{"compound": "TaScN₂O", "space_group": "Ima2", "method": "DFT (PBEsol)", "shear sound speed (polycrystalline) [km/s]": 3.807, "Debye temperature from elastic constants [K]": 560.2}
{"compound": "ScIn2AlN4", "space_group": "I-4", "method": "DFT (PBEsol)", "bulk modulus B_0 [GPa]": 153}
{"compound": "In₂Si₂TeS₅", "space_group": "Cm", "method": "rVV10", "atomic volume [Å3/atom]": 24.2}
{"compound": "AuLiH₂", "space_group": "R3̄m", "system": "under uniaxial strain of -1% in the [112̄0] direction", "method": "DFT (PBEsol)", "atomic volume [Å3/atom]": 10.0}
{"compound": "TiYB₄", "space_group": "Immm", "system": "in the YZrB₄ lattice", "method": "DFT (r2SCAN)", "density of states within about 0.2 eV of the Fermi energy [states/eV per atom]": 0.256, "isotropically averaged Drude plasma energy [eV]": 4.578, "⟨ρλ⟩ (orientational average) [10⁻¹⁶ Ω m²]": 13.87}
{"compound": "WC-type NbN", "method": "optB88-vdW", "remark": "without LO-TO splitting", "highest optical phonon frequency at Γ [cm-1]": 512}
{"compound": "PtSSe", "space_group": "P3m1", "method": "HSE06+D3(BJ)", "remark": "doubtful: it relaxed to a cell whose proportions differ from the given one's by over 8%", "density of states within about 0.4 eV of the Fermi energy [states/eV per atom]": 0.152}
{"compound": "Mg₂Ca₂AsTe₂Cl", "space_group": "Imm2", "method": "DFT (PBEsol)", "formation energy [eV per atom]": -1.25}
{"compound": "SrNiSi", "space_group": "P4/nmm", "method": "DFT (PBEsol)", "bulk modulus B_0 [GPa]": 31}
{"compound": "MnPtS₄", "space_group": "P2/m", "method": "r²SCAN+rVV10", "remark": "not the ground state", "⟨d⟩ from the S site to its 3 NNs [Å]": 2.370}
{"compound": "HfTe₃", "space_group": "P2₁/m", "method": "rVV10", "atomic volume [Å3/atom]": 30.2}
{"compound": "Al3GaGeO8", "space_group": "Cm", "method": "DFT (PBEsol)", "static ε_r": 9.4}
{"compound": "Lu2TeH4", "space_group": "R-3m", "method": "DFT (PBEsol)", "reciprocal of the direction-averaged inverse hole effective mass [m₀]": 0.084, "polycrystalline shear modulus in the Voigt-Reuss-Hill approximation [GPa]": 64.74, "aggregate Young's modulus Y (VRH) [GPa]": 155.3, "elastic stiffness constant C11 [GPa]": 186.0, "elastic stiffness constant C12 [GPa]": 41.82}
{"compound": "CoMn₂Si", "space_group": "F4̄3m", "system": "in the Mn₂RuSi lattice", "method": "PET-OMat-S (machine-learned potential)", "remark": "without LO-TO splitting", "highest optical phonon frequency at Γ [cm-1]": 278}
{"compound": "BiInBa₂O₆", "space_group": "R3̄", "method": "WC", "formation energy [eV per atom]": -2.01}
{"compound": "Nb5Ni", "space_group": "Cmmm", "system": "+2% biaxial strain in the (001) plane, other dimensions held", "method": "DFT (r2SCAN)", "lowest zone-centre optic mode frequency (negative when imaginary) [cm-1]": 85.32}
{"compound": "Pb2O3", "space_group": "P21/c", "system": "at 8 GPa", "method": "SevenNet-0 (machine-learned potential)", "atomic volume [Å3/atom]": 14.7, "experimental value": "Pb2O3 (P21/c) at ambient pressure: volume = 15.28 Å³/atom (diffraction)"}
{"compound": "CoNiCu₂", "space_group": "P4/mmm", "method": "MACE-MPA-0 (machine-learned potential)", "remark": "without LO-TO splitting", "highest optical phonon frequency at Γ [cm-1]": 249}
{"compound": "L12 Ir₃Ti", "space_group": "Pm3̄m", "method": "DFT (PBEsol)", "remark": "without LO-TO splitting", "highest optical phonon frequency at Γ [cm-1]": 217}
{"compound": "NbPt2", "space_group": "I4/mmm", "method": "DFT (PBEsol)", "elastic stiffness constant C13 [GPa]": 177.2, "elastic stiffness constant C33 [GPa]": 489.1, "elastic stiffness constant C44 [GPa]": 97.62, "isotropically averaged Drude plasma energy [eV]": 4.612, "Drude plasma frequency for light polarized in the basal plane [eV]": 4.558, "c-axis Drude plasma frequency [eV]": 4.717}
{"compound": "cubic ZrCaF₆", "system": "under biaxial strain of +0.8% in the (001) plane", "method": "DFT (r2SCAN)", "remark": "without LO-TO splitting", "highest optical phonon frequency at Γ [cm-1]": 619, "experimental value": "unstrained ZrCaF6 (Fm-3m): highest zone-centre phonon = 637 cm⁻¹ (powder, 295 K, micro-Raman)"}
{"compound": "AlGaInN₃", "space_group": "Cm", "system": "under biaxial strain of -0.8% in the (010) plane", "method": "DFT (r2SCAN)", "energy relative to the unstrained structure [meV/atom]": 2.052, "average in-plane stress (tensile positive) [GPa]": -3.156}
{"compound": "CdHgZn2Se4", "space_group": "P3m1", "system": "at 2 GPa", "method": "Stillinger-Weber (force field)", "lowest zone-centre optic mode frequency (negative when imaginary) [cm-1]": 42.16}
{"compound": "SnSc₂ZnN₄", "space_group": "I4̄", "method": "hybrid DFT (HSE06)", "calculated smallest direct gap [eV]": 3.797}